Ti₄Fe₂As₃ [Amm2] was studied in PBEsol, where its magnetic moment equals 0.23 μB/atom.

Within PBEsol+U, B2 DyAl is found to have a magnetic moment of 2.44 μB/atom.

Within rMS-RPBEl, PrB₄ [P4/mbm] is found to have a magnetic moment of 0.40 μB/atom. In experiments on it, the saturation moment per atom is 0.42 μB (magnetization).

CoPt₃ [I4/mmm] was studied in r2SCAN+rVV10, where its magnetic moment equals 0.77 μB/atom. Measurements on Co0.25Pt0.75 (Pm-3m) find a saturation moment per atom of 0.7 μB.

ordered MnAl₂.₅Ga₀.₅ [Pnnm] was studied in r2SCAN, where its magnetic moment equals 0.25 μB/atom.

FeCo₃Ni₈ [P-31m] was studied in r2SCAN, where its magnetic moment equals 1.16 μB/atom.

CoPt₅(110) surface [P4/mmm] (7.7 Å slab) was studied in PBEsol, where its magnetic moment equals 0.49 μB/atom.

Within HSE06, Co₃AuSn₂(10-10) surface [P-3m1] (7.5 Å slab) is found to have a magnetic moment of 1.03 μB/atom.

Within LDA, Hf₄MnFe₃(110) surface [P4/mmm] (11.0 Å slab) is found to have a magnetic moment of 0.30 μB/atom.

The (100) surface of UBi2 [P4/nmm] (11.0 Å film) was studied in PBEsol+SOC (remark: not the ground state), where its magnetic moment equals 0.53 μB/atom.

Within AM05, Mn₂Co₃PtNi₂ [Cmmm] is found to have a magnetic moment of 1.53 μB/atom.

SrCuMnSe₃(010) surface [P2₁/m] (7.8 Å slab) was studied in HISS, where its magnetic moment equals 0.67 μB/atom.